Simulation summary

rhombohedral RbYS2 (R-3m, no. 166), ε_biax = +1.6% in the (0001) plane; DFT (PBE); calculated energy gap: 2.37 eV; vs experiment: RbYS2 (R-3m): band gap = 4.04 eV (doped, band edge in photoluminescence excitation)